Computed values

With MACE-MPA-0 (machine-learned potential), we obtain for a neutral native Ta interstitial in Ta$_{2}$Nb$_{2}$C$_{3}$ (No. 160) (relative to the pure elements, supercell of 28 atoms) a defect formation energy of 8.00 eV. With BLYP, we obtain for the (11-20) surface of Li4CdP2 (R-3m) (8.7 Å film) an E$_{surf}$ of 0.44 J/m^2. Calculations on a sheet of MoSSe (No. 186) (1-layer slab) with PBE+D3(BJ) (remark: doubtful) yield an ionization energy of 5.24 eV. With DFT (r2SCAN), we obtain for a sheet of Y$_{2}$Se$_{3}$ (No. 166) (2 layers thick) a calculated E$_{g}$ of 2.18 eV. Calculations on a Si-on-Ge substitution in Mn$_{3}$Ge (No. 221) (with 25% silicon) with SCAN yield a DOS near E$_{F}$ (about ±0.4 eV) of 0.796 states/eV per atom, a spin polarisation in the vicinity of the Fermi level of -38.14 %, a total spin moment m$_{s}$ of the cell of 27.65 μ_B and a maximum local spin moment of 2.278 μ_B. Calculations on CaF$_{2}$ (No. 225) with DFT-PBE yield a cell volume per atom of 13.9 Å3/atom. In the lab, it shows a volume of 13.59 Å³/atom (diffraction). Calculations on Si substituting for Bi in In3AlAs3Bi (Amm2) (1 in 4) with DFT (LDA) yield a substitution energy E$_{sub}$ of 0.22 eV. With PET-OMat-S (machine-learned potential), we obtain for TiPdSi2 (Pmn21) a B$_{0}$ of 147 GPa. Calculations on a (10$\bar{1}$0)-oriented surface of wurtzite CuCl (thickness t = 6.4 Å) with DFT-PBE yield an electron affinity of 3.63 eV. Calculations on a Mn-on-Co substitution (6-fold site) in Co$_{9}$S$_{8}$ (No. 225) (site fraction 1/18) with DFT (r2SCAN) yield a unit-cell edge length a of 9.705 Å, a mean dopant-site bond length (CN = 6) of 2.277 Å and a relative change in mean atomic volume of -0.406 %. Calculations on the (0001) surface of hcp Ni (P63/mmc) (18.1 Å film) with DFT-PBEsol yield an average distance from each atom to its closest neighbor of 2.438 Å, a geometric slab thickness excluding atomic radii of 16.02 Å and a shortest interatomic distance of 2.430 Å. Calculations on baddeleyite-type TiO2 (P21/c) with DFT (LDA) (remark: doubtful: it includes the strain energy of another functional's geometry) yield a formation enthalpy of -3.38 eV per atom. In experiments on TiO2 (phase not stated), the formation enthalpy is -944.7 kJ/mol, or -3.264 eV/atom (298 K). Calculations on a (010)-oriented surface of Ga (No. 64) (thickness t = 7.8 Å) with DFT (r2SCAN) (remark: doubtful: it includes the strain energy of another functional's geometry) yield an E$_{surf}$ of 0.97 J/m^2. As measured, Ga (Cmce) has a mean surface energy of 0.77 J/m² (293 K). Calculations on a (010)-oriented surface of MgZn$_{3}$S$_{3}$Se (No. 8) (thickness t = 5.8 Å) with DFT-PBEsol yield an E$_{surf}$ of 0.48 J/m^2. Calculations on an O-on-F substitution in matlockite-type BaFCl (No. 129) (with 25% oxygen) with mBJ yield a total spin moment m$_{s}$ of the cell of 1 μ_B and a maximum local spin moment of 0.748 μ_B. Calculations on a (001)-oriented surface of FeTi$_{2}$S$_{2}$Se$_{2}$ (No. 12) (thickness t = 15.7 Å) with DFT-PBE (remark: doubtful) yield an electron work function of 4.82 eV.